Computed values

defect chalcopyrite HgIn2Te4 / revTPSS / formation energy -0.26 eV/atom
WOCl4 [I4] / DFT (LDA) (remark: the highest polar mode's) / TO phonon at Γ 757 cm⁻¹
USi3 [Pm-3m] / BEEF-vdW / volume 16.3 Å³/atom; vs experiment: volume 16.36 Å³/atom (diffraction)
Sr(NO3)2 [Pa-3] / r²SCAN0 / electronic permittivity 2.36; vs experiment: electronic permittivity 2.46
GaP / DFT (PBE) / lattice constant a 5.508 Å; vs experiment: a = 5.45 Å (zincblende, table headed low temperature)
zircon-type YCrO4 / BEEF-vdW / isotropic shear modulus 45.0 GPa / isotropic Young's modulus 120 GPa / isotropic Poisson's ratio 0.331 / elastic constant C11 198 GPa / elastic constant C12 50.9 GPa / elastic constant C13 79.3 GPa
CaB6 [Pm-3m] / DFT (PBE) / lattice constant a 4.147 Å; vs experiment: a = 4.145 Å (cubic)
K3Ta2AsS11 [Cc] / optB88-vdW / formation energy -0.94 eV/atom
KGaSnSe4 [I222] / MS2 / formation energy -0.75 eV/atom
rhombohedral Bi2Te3 / vdW-DF-cx / isotropic shear modulus 20.2 GPa / isotropic Young's modulus 50.1 GPa / isotropic Poisson's ratio 0.236 / elastic constant C11 69.3 GPa / elastic constant C12 17.3 GPa / elastic constant C13 21.4 GPa; vs experiment: shear modulus 18 GPa (polycrystal, 300 K, resonant ultrasound), Young's modulus 47 GPa (polycrystal, 300 K, resonant ultrasound), C11 68.47 GPa (single crystal, 300 K, sound velocity), C12 21.77 GPa (single crystal, 300 K), C13 27.04 GPa (single crystal, 300 K, sound velocity)
A15 Cr3Ga [Pm-3n] / PBE+D3 / volume 11.8 Å³/atom; vs experiment: volume 12.58 Å³/atom (diffraction)
karelianite (V2O3) / hybrid DFT (HSE06) / calculated least direct gap 2.15 eV; vs experiment: V2O3 (monoclinic, C2/c): optical gap 0.66 eV (low-temperature insulating phase)
CrF3 [R-3c] / PBE+U / lattice constant a 5.068 Å / lattice constant c 13.403 Å; vs experiment: a = 4.98, c = 13.22 Å (trigonal)
AlB2-type ScB2 / vdW-DF3-opt2 / isotropic shear modulus 200 GPa / isotropic Young's modulus 448 GPa / isotropic Poisson's ratio 0.122 / elastic constant C11 505 GPa / elastic constant C12 51.0 GPa / elastic constant C13 72.9 GPa; vs experiment: Young's modulus 480 GPa (experiment quoted from Levchenko et al.)
BaZnF4 [Cmc21] / rev-vdW-DF2 / formation energy -3.23 eV/atom
InSb2S4Cl [C2/m] / r²SCAN+D3 / calculated least direct gap 1.85 eV; vs experiment: band gap 1.8 eV (UV-vis diffuse reflectance)
CsErZnTe3 [Cmcm] / BLYP / formation energy -1.17 eV/atom
KAg11V4O16 [Pbca] / r²SCAN0 / lattice constant a 10.459 Å / lattice constant b 16.674 Å / lattice constant c 10.671 Å
fluorite CaF2 / BLYP / static dielectric constant 8.8; vs experiment: static permittivity 6.64 (303 K)
C15 ZrFe2 [Fd-3m] / DFT (LDA) / formation energy -0.24 eV/atom; vs experiment: formation enthalpy -75 kJ/mol, or -0.26 eV/atom
β-FeSi2 / B3LYP / volume 12.5 Å³/atom; vs experiment: volume 12.54 Å³/atom (diffraction)
Na2Ga2GeS6 [Fdd2] / HSEsol / volume 23.2 Å³/atom; vs experiment: volume 23.31 Å³/atom (293 K, diffraction)
B2 RuGa [Pm-3m] / vdW-DF-cx / volume 13.5 Å³/atom; vs experiment: volume 13.64 Å³/atom (diffraction)
Ba2SmInSe5 [Cmc21] / hybrid DFT (HSE06) (remark: 4f levels left out) / calculated least direct gap 2.04 eV
NbFeSb [F-43m] / AM05 / net magnetic moment 0.00 μB/atom
KTP-type TlTiO(PO4) / HSEsol / static dielectric constant 22.9
CsHoZnTe3 [Cmcm] / HSEsol / lattice constant a 4.350 Å / lattice constant b 16.830 Å / lattice constant c 11.496 Å; vs experiment: a = 4.376, b = 16.721, c = 11.582 Å (153 K, X-ray diffraction, on the paper's own axes)
Pb4V2O4(Se2O5)(SeO3)4 [Fdd2] / BLYP / formation energy -1.29 eV/atom
8H hexagonal perovskite LiBa4Ta3O12 / r²SCAN+rVV10, corrected for spin-orbit coupling / formation energy -3.31 eV/atom
orthorhombic I [Cmce] / BLYP (remark: it relaxed far from the starting structure) / calculated band gap 1.06 eV; vs experiment: band gap 1.3 eV
anglesite (PbSO4) / DFT (r2SCAN) / cohesive energy 4.44 eV per atom; vs experiment: cohesive energy 4.1291 eV per atom (298.15 K, atomisation enthalpy at 298 K)
Ti2AlN MAX phase / DFT (PBEsol) / lattice constant a 2.963 Å / lattice constant c 13.533 Å; vs experiment: a = 2.999, c = 13.65 Å